Computed values

crystal & space group & case & theory & atomic volume [Å^3/atom] & expt. \\
\hline
Ag2CuSnTe4 & Aem2 & - & DFT (r2SCAN) & 30.9 & - \\
BaCO$_{3}$ & R32 & - & WC & 16.9 & BaCO3 (Pnma): volume 15.19 Å³/atom (diffraction) \\
ordered Mg$_{2}$Ir$_{2}$GaSi$_{0.5}$Ge$_{0.5}$ & I4mm & - & DFT (PBEsol) & 17.0 & - \\
InCuSc$_{2}$O$_{5}$ & P3m1 & 6 GPa & DFT (PBEsol) & 11.3 & - \\
CaO & P63/mmc & - & PET-MAD-S 1.6 (machine-learned potential) & 13.8 & CaO (Fm-3m): volume 13.97 Å³/atom (293 K, diffraction) \\
SnMg$_{2}$Te$_{4}$ & I$\bar{4}$2m & - & hybrid DFT (HSE06) & 36.5 & - \\
Nb3MoN4 & P-6m2 & +1% biaxial strain in the (0001) plane & CHGNet 0.3.0 (machine-learned potential) & 10.7 & - \\
MnK$_{3}$O$_{4}$ & I$\bar{4}$2m & - & DFT (PBEsol) & 18.0 & - \\
Cu$_{4}$RbFr$_{3}$ & Pmmm & under biaxial strain of -0.5% in the (001) plane & PET-MAD-S 1.6 (machine-learned potential) & 40.0 & - \\
Li2MnSiSe4 & I-42m & - & PET-OMat-S (machine-learned potential) & 23.5 & - \\
Co$_{4}$TaSc$_{3}$ & P4/mmm & under biaxial strain of +2% in the (001) plane & MACE-MPA-0 (machine-learned potential) & 15.4 & - \\
C$_{18}$H$_{8}$N$_{4}$O$_{2}$ & C2/m & 6 GPa & MACE-MPA-0+D3(BJ) (machine-learned potential) & 8.4 & C18H8N4O2 (C2/m) at ambient pressure: volume 10.04 Å³/atom (296 K, diffraction) \\
GaIn$_{5}$Sb$_{6}$ & P3m1 & 8 GPa & PET-OMAD-S+D3(BJ) (machine-learned potential) & 28.5 & - \\
ZnPd$_{3}$ & Imm2 & - & MACE-MPA-0 (machine-learned potential) & 15.2 & - \\
AuPd$_{2}$Pt & P4/mmm & under biaxial strain of +2% in the (001) plane & DFT (r2SCAN) & 15.7 & - \\
AlB$_{2}$ & P6/mmm & - & DFT (r2SCAN) & 8.4 & - \\
Au$_{2}$TeBr$_{6}$ & R$\bar{3}$ & - & vdW-DF-cx & 27.7 & - \\
Hf4N3 & C2/m & -2% biaxial strain in the (001) plane & SG4 & 12.6 & - \\
TiW & P42/mmc & - & EAM (force field) & 16.9 & - \\
YGe$_{3}$ & I4/mmm & - & DFT (PBEsol) & 19.5 & - \\
orthorhombic tridymite (SiO$_{2}$) & C222$_{1}$ & under biaxial strain of +2.4% in the (010) plane & MACE-MPA-0 (machine-learned potential) & 16.5 & unstrained SiO2 (C2221): volume 15.08 Å³/atom (diffraction) \\
Kr & Fm$\bar{3}$m & 3 GPa & HSE06+D3 & 35.4 & - \\
CsHfCl3 & P63/mmc & - & MACE-MPA-0 (machine-learned potential) & 28.7 & - \\
Ti3NbN2 & Imma & - & SevenNet-l3i5 (machine-learned potential) & 12.7 & - \\